Within r2SCAN, cadmium indium telluride (I4/m, no. 87) (remark: without LO-TO splitting) is found to have an ω_max(Γ) of 187 cm-1. Experimentally, CdIn2Te4 (I-42m) has a highest zone-centre phonon of 169 cm⁻¹ (infrared reflectivity).
Within PBEsol, Ti2ZrHfN2 (Pm, no. 6) is found to have a K_0 of 201 GPa.
Within r2SCAN, Au3Mg (I4/mmm, no. 139) (in the unit cell of TiAu3) is found to have a near-Fermi-level density of states (DOS, window half-width ≈ 0.2 eV) of 0.267 states/eV per atom, an average band velocity magnitude at E_F of 13.18 10⁵ m/s, a direction-averaged ω_p of 8.517 eV, a basal-plane Drude plasma energy ħω_p of 8.446 eV, an unscreened plasma frequency along c of 8.658 eV and a direction-averaged resistivity scaling figure of merit (ρ_0λ) of 9.131 10⁻¹⁶ Ω m².
Within PBEsol, AgTiHf2 (P4/mmm, no. 123) (remark: without LO-TO splitting) is found to have an ω_max(Γ) of 240 cm-1.
Rb2YGaBr6 (R-3) was studied in HSE06, where its formation energy from the elements equals -1.80 eV/atom.
Li2Nb2Se3Te (P3m1) was studied in RPA@r²SCAN, where its formation energy from the elements equals -1.12 eV/atom.
CsRbKBi (F-43m) was studied in HSE06, where its computed lowest direct bandgap equals 0.905 eV.
Within r²SCAN+SOC, CdAg2GeTeSe3 (Cm, no. 8) (remark: doubtful: it includes the strain energy of another functional's geometry) is found to have a formation energy from the elements of -0.32 eV/atom.
In4PAs2Sb (P-4m2) was studied in MS-B86bl, where its V/N equals 29.8 Å3/atom.
Within LDA, ZrLiCsF6 (P312, no. 149) is found to have a V/N of 17.1 Å3/atom.
GaPbTlH6 (P3m1, no. 156) was studied in PET-MAD-S 1.6 (machine-learned potential) (remark: doubtful: the cell is unstable against strain in DFT), where its Voigt–Reuss–Hill shear modulus equals 11.81 GPa, its polycrystalline Young's modulus (Hill) equals 29.52 GPa, its Hill-averaged Poisson ratio equals 0.250, its longitudinal sound velocity v_l (polycrystalline) equals 2.363 km/s, its S-wave velocity of the polycrystalline material equals 1.364 km/s and its elastic Debye temperature θ_D equals 186.3 K.
nickel oxide (Cmcm, no. 63) was studied in HSEsol, where its net magnetization equals 0.00 μ_B/atom.
Within PBEsol, AgMgBa (P4/nmm, no. 129) is found to have a ρλ along the c-axis of 34.56 10⁻¹⁶ Ω m², a Hill-averaged Poisson ratio of 0.375, a longitudinal sound velocity v_l (polycrystalline) of 2.617 km/s, a S-wave velocity of the polycrystalline material of 1.170 km/s and an elastic Debye temperature θ_D of 126.2 K.
Within r2SCAN, anti-CdCl2-type diyttrium carbide (ε_biax = +0.8% in the (0001) plane) is found to have a lowest ω_opt(Γ) (< 0 if imaginary) of 127.0 cm-1.
ZrGaSe (P4/nmm) was studied in LDA, where its V/N equals 18.3 Å3/atom.
Within rev-vdW-DF2, AlTaZrC (Cm, no. 8) is found to have a near-Fermi-level density of states (DOS, window half-width ≈ 0.4 eV) of 0.357 states/eV per atom.